{"compound": "InB3N4", "space_group": "Amm2, #38", "system": "+1.5% biaxial strain parallel to (010), zero out-of-plane strain", "method": "mTASK", "mean electron effective mass [m_e]": 0.37}
{"compound": "NiSr3O4", "space_group": "Pm-3m, #221", "system": "same cell size and shape as Sr3PbO4", "method": "LC-ωPBE", "net magnetic moment [μB/atom]": 0.25}
{"compound": "TlVS2O8", "space_group": "C2/m", "method": "mBEEF", "largest spin moment on one atom [μB]": 1.930}
{"compound": "FeMnNi3", "space_group": "Imm2", "method": "HSE03", "density of states within about 0.2 eV of the Fermi level [states/eV per atom]": 0.354, "spin polarisation near the Fermi level [%]": -37.44, "largest spin moment on one atom [μB]": 3.804}
{"compound": "SnGe4S2Te3", "space_group": "I4mm, #107", "method": "HSE06", "theoretical band gap [eV]": 0.31}
{"compound": "AlB2-type TiB2", "space_group": "P6/mmm, #191", "method": "HSE06", "theoretical band gap [eV]": 0.00, "experimental value": "band gap 0 eV (a metal, no gap)"}
{"compound": "Al5Ni2Hf", "space_group": "I4/mmm, #139", "system": "-4.5% (001) biaxial strain", "method": "AM05", "volume [Å³/atom]": 13.4}
{"compound": "MgInSnPb", "space_group": "P4mm", "method": "TM", "formation energy [eV/atom]": -0.07}
{"compound": "TaScCa2O6", "space_group": "P4/mmm, #123", "method": "r²SCAN", "theoretical band gap [eV]": 2.37}
{"compound": "Al3Ga3Sb2PAs3", "space_group": "Cm, #8", "system": "uniaxial [100] strain of +1.5%", "method": "PET-MAD-S 1.6+D3(BJ) (machine-learned potential)", "volume [Å³/atom]": 24.1}
{"compound": "TiTa2SiC4", "space_group": "P3m1, #156", "method": "GGA-PBEsol", "bulk modulus [GPa]": 200}
{"compound": "Pt2Ta", "space_group": "Fd-3m, #227", "method": "MACE-MPA-0 (machine-learned potential)", "remark": "without LO-TO splitting", "highest zone-center phonon frequency [cm-1]": 243}
{"compound": "VW2Te4Se2", "space_group": "P3m1, #156", "method": "LDA", "net magnetic moment [μB/atom]": 0.07}
{"compound": "Ni2Sc2Ge3", "space_group": "Cmcm, #63", "system": "-0.5% (001) biaxial strain", "method": "GGA-PBEsol", "volume [Å³/atom]": 15.3}
{"compound": "Ni3Pt2Co2", "space_group": "R-3m, #166", "system": "uniaxial [1-100] strain of -1.2%", "method": "PET-OMat-S (machine-learned potential)", "volume [Å³/atom]": 12.5}
{"compound": "MoPtO4", "space_group": "P2/c, #13", "method": "r²SCAN", "density [g/cm³]": 8.767, "mean distance to the nearest neighbour [Å]": 1.939, "lattice constant a [Å]": 4.607, "lattice constant b [Å]": 5.752, "lattice constant c [Å]": 5.078, "β of the conventional cell [°]": 91.24}
{"compound": "Ca2Cs2H2Cl3F", "space_group": "Cmcm, #63", "method": "SevenNet-0+D3(BJ) (machine-learned potential)", "volume [Å³/atom]": 25.4}
{"compound": "zincblende MnTe", "system": "-1.5% (111) biaxial strain", "method": "MACE-MPA-0 (machine-learned potential)", "volume [Å³/atom]": 32.5, "experimental value": "unstrained MnTe (P63/mmc): volume 25.20 Å³/atom (diffraction)"}
{"compound": "RbMgLiTe2", "space_group": "I-4m2", "method": "AM05", "volume [Å³/atom]": 32.2}
{"compound": "BaLiSeF", "space_group": "P4/nmm", "method": "r²SCAN", "hole mass (harmonic mean over directions) [m_e]": 0.941}
{"compound": "Ga4S4TeSe", "space_group": "Cm", "method": "HSE06+D3", "volume [Å³/atom]": 23.6}
{"compound": "orthorhombic-I HfO2", "space_group": "Pbca", "system": "+2% uniaxial strain along [100], other dimensions held", "method": "HSE06+BSE", "refractive index at 589 nm with excitons": 2.227, "experimental value": "unstrained HfO2 (phase not stated): refractive index 1.95 (infrared)"}
{"compound": "ZnSc3C", "space_group": "Cmcm, #63", "method": "MACE-MPA-0 (machine-learned potential)", "formation energy [eV/atom]": -0.42}
{"compound": "CuAgCa2S2F2", "space_group": "P-4m2, #115", "method": "PET-MAD-S 1.6 (machine-learned potential)", "remark": "without LO-TO splitting", "highest zone-center phonon frequency [cm-1]": 344}
{"compound": "FeAg3", "space_group": "Pm-3m", "method": "r²SCAN", "remark": "not the ground state", "density [g/cm³]": 9.611, "mean distance to the nearest neighbour [Å]": 2.851, "lattice constant a [Å]": 4.032, "mean distance from the Fe site to its 12 nearest neighbours [Å]": 2.851}
{"compound": "TiCoIrPt", "space_group": "P4222", "method": "r²SCAN+rVV10", "remark": "doubtful: it includes the strain energy of another functional's geometry", "formation energy [eV/atom]": -0.40}
{"compound": "CsCN", "space_group": "R3m, #160", "method": "GGA-PBEsol", "volume [Å³/atom]": 24.1}
{"compound": "Pu3Cd", "space_group": "P4mm", "method": "GGA-PBEsol", "remark": "doubtful", "largest spin moment on one atom [μB]": 3.877}
{"compound": "Ta2W3", "space_group": "R-3m", "system": "-3% uniaxial strain along [0001]", "method": "GGA-PBEsol", "volume [Å³/atom]": 16.1}
{"compound": "SnSrTeO6", "space_group": "P312, #149", "method": "GGA-PBEsol", "hole mass (harmonic mean over directions) [m_e]": 4.057, "shear modulus (Hill average) [GPa]": 45.52, "Young's modulus (Hill average) [GPa]": 117.7, "elastic constant C11 [GPa]": 214.9, "elastic constant C12 [GPa]": 104.0}
{"compound": "MoN", "space_group": "P63/mmc", "method": "RPA@r²SCAN", "formation energy [eV/atom]": -0.40, "experimental value": "MoN (phase not stated): formation enthalpy -17 kcal/mol"}
{"compound": "Pd3Mg7", "space_group": "Im-3m", "method": "PET-OMat-S (machine-learned potential)", "formation energy [eV/atom]": -0.42}